Calculated properties

Calculations on a (100) slab of orthorhombic ordered GaP0.5As0.5 in Pmn21, No. 31 (slab thickness = 7.9 Å) with revPBE+D3 yield an ionization energy of 5.0 eV. With PBEsol+D3, we obtain for the (010) surface of Ga2Te3 in Cc (12.9 Å film) an ionization energy of 5.0 eV. With DFT-PBEsol, we obtain for a (11-20) slab of rhombohedral MgInAlO4 in R3m, No. 160 (slab thickness = 4.9 Å) an ionization energy of 5.6 eV. Calculations on a two-dimensional structure of monoclinic ordered Sb2Se0.5Te2.5 in C2/m, No. 12 (2 layers thick) with r2SCAN+D3(BJ) yield an ionization energy of 4.9 eV. With DFT-HSE06, we obtain for a (110) slab of zinc-blende ZnTe (slab thickness = 6.4 Å) an ionization energy of 5.6 eV. Experimentally, it has an ionisation energy of 5.76 eV ((110) face). Calculations on the (110) surface of chalcopyrite CuGaSe2 in I-42d (3.9 Å film) with DFT-r2SCAN yield an ionization energy of 5.7 eV. Calculations on a two-dimensional structure of trigonal Ge2Sb2Se5 in P-3m1, No. 164 (1-layer) with DFT (LDA) yield an ionization energy of 5.5 eV. Calculations on a (010) slab of brookite TiO2 (slab thickness = 13.9 Å) with DFT-r2SCAN yield an ionization energy of 8.1 eV. Experiment gives TiO2 (phase not stated) an ionisation energy of 7.3 eV. Calculations on a (10-10) slab of CsNiCl3-type CsCdBr3 (slab thickness = 20.5 Å) with DFT-PBE yield an ionization energy of 5.8 eV. With DFT-PBE, we obtain for a (100) slab of tetragonal HfO2 (slab thickness = 5.4 Å) an ionization energy of 4.9 eV. With PBE0@PBE, we obtain for a (100) slab of orthorhombic BAlN2 in Pmn21, No. 31 (slab thickness = 9.9 Å) an ionization energy of 6.4 eV. With DFT-PBE, we obtain for a (010) slab of orthorhombic Sc5InN6 in Cmmm, No. 65 (slab thickness = 13.7 Å) an ionization energy of 3.9 eV.